Al2PAs [P-4m2] / DFT-PBE / formation energy from the elements -0.55 eV per atom
Ga4PAsSb2 [I-42m] / PET-OMat-S+D3(BJ) (machine-learned potential) / single-crystal elastic constant C44 44.97 GPa / Poisson's ratio νH in the Hill approximation 0.250 / empirical Vickers hardness estimate 5.409 GPa / speed of sound (longitudinal, polycrystalline) 4.543 km/s / S-wave velocity of the polycrystalline material 2.623 km/s / θD from the mean sound velocity 296.3 K
ordered HfSi0.5Ge0.5S [P-4m2] / DFT (LDA) / enthalpy of mixing ΔH_mix from the P4/nmm end members HfSiS and HfGeS 4.635 meV atom⁻¹
ordered Hf0.5Zr0.5N [R3m] / PET-OMat-S (machine-learned potential) (remark: without LO-TO splitting) / maximum zone-center phonon frequency (no LO-TO splitting) 508 cm-1
ScGaPAs [P3m1] / DFT-PBEsol (remark: doubtful) / hole effective mass mh* harmonically averaged over directions 0.193 mₑ
TlSe-type TlInS2 / DFT (LDA) / average volume per atom 24.0 Å³/atom; vs experimental value: TlInS2 (P63/mmc): volume = 23.63 Å³/atom (diffraction)
L12 PdCu3 [Pm-3m], ε_biax = +1.6% in the (001) plane / optB86b-vdW / average volume per atom 12.7 Å³/atom; vs experimental value: unstrained PdCu3 (Pm-3m): volume = 12.56 Å³/atom (diffraction)
rock-salt CaO [Fm-3m], uniaxially strained by +3% along [001], zero transverse strain / HSE06@PBE / calculated direct band gap 6.004 eV; vs experimental value: unstrained CaO (NaCl structure, Fm-3m): smallest direct gap = 6.88 eV (2 K, at X)
B3 AlP, ε_biax = +3% in the (001) plane / DFT-PBE / hole effective mass mh* harmonically averaged over directions 0.328 mₑ / E_strained − E_unstrained 14.03 meV atom⁻¹ / mean in-plane stress (negative in compression) 3.482 GPa
Ta3Sb [Pm-3n] / PET-OMAD-S (machine-learned potential) / G_VRH 90.54 GPa / polycrystalline Young's modulus (Hill) 234.0 GPa / single-crystal elastic constant C11 350.9 GPa / single-crystal elastic constant C12 106.3 GPa / single-crystal elastic constant C44 73.91 GPa / Poisson's ratio νH in the Hill approximation 0.292
zinc-blende AlAs [F-43m], [001] axis strained uniaxially by +0.5% / DFT-PBEsol / Poisson's ratio νH in the Hill approximation 0.267 / speed of sound (longitudinal, polycrystalline) 5.812 km/s / S-wave velocity of the polycrystalline material 3.275 km/s / θD from the mean sound velocity 381.8 K; vs experimental value: unstrained AlAs (F-43m): Poisson's ratio = 0.27, longitudinal speed of sound = 5.7 km/s (approximate, derived from GaAs/AlAs superlattice line frequencies with elastic model, along growth axis, Raman folded acoustic phonons); unstrained AlAs (cubic, F-43m): Debye temperature = 417 K (300 K)
zinc-blende ZnSe [F-43m], -2% uniaxial strain along [001] / WC / CBM effective mass 0.09 mₑ; vs experimental value: unstrained ZnSe (cubic, F-43m): electron mass = 0.17 m_e
AlB2-type NbB2 [P6/mmm] / CHGNet 0.3.0 (machine-learned potential) / average volume per atom 9.4 Å³/atom
S4 Sn1 Zr1 [I-4] / DFT-PBEsol / average volume per atom 27.9 Å³/atom
LiGa2 [Fm-3m] / DFT-PBEsol (remark: without LO-TO splitting) / maximum zone-center phonon frequency (no LO-TO splitting) 424 cm-1
rock-salt RbI [Fm-3m] / HSE06@PBE / calculated band-gap energy 4.84 eV; vs experimental value: band gap = 6.1 eV (rocksalt)
3R-CuInO2 / DFT-PBE / average volume per atom 14.3 Å³/atom; vs experimental value: volume = 13.60 Å³/atom (diffraction)
nickeline (NiAs) [P63/mmc], at 8 GPa / DFT-PBEsol / single-crystal elastic constant C13 142.3 GPa / single-crystal elastic constant C33 291.2 GPa / single-crystal elastic constant C44 81.54 GPa / Poisson's ratio νH in the Hill approximation 0.359 / speed of sound (longitudinal, polycrystalline) 5.687 km/s / S-wave velocity of the polycrystalline material 2.664 km/s
B2 NiGa [Pm-3m] / DFT-PBE / single-crystal elastic constant C44 79.76 GPa / directionally averaged bare plasma frequency 7.069 eV / direction-averaged ρλ 7.206 10⁻¹⁶ Ω m² / Poisson's ratio νH in the Hill approximation 0.376
rock-salt LaP [Fm-3m] / PET-OMAD-S (machine-learned potential) / G_VRH 20.15 GPa / polycrystalline Young's modulus (Hill) 54.98 GPa / single-crystal elastic constant C11 151.6 GPa / single-crystal elastic constant C12 25.65 GPa / single-crystal elastic constant C44 7.02 GPa / Poisson's ratio νH in the Hill approximation 0.364
beta-Zr / DFT-PBE / average volume per atom 22.8 Å³/atom; vs experimental value: volume = 23.72 Å³/atom (diffraction)
hcp Re [P6_3/mmc], ε_biax = -1.2% in the (0001) plane / DFT (r2SCAN) / density of electronic states g(E) within roughly 0.2 eV on either side of the Fermi level 0.704 states/eV per atom / E_strained − E_unstrained 11.45 meV atom⁻¹ / mean in-plane stress (negative in compression) -10.64 GPa
zinc-blende GaP [F-43m], ε_biax = +0.8% in the (001) plane / GFN1-xTB (tight binding) / average volume per atom 22.7 Å³/atom; vs experimental value: unstrained GaP (F-43m): volume = 20.24 Å³/atom (diffraction)
half-Heusler ZrCoAs / DFT (LDA) / calculated direct band gap 1.973 eV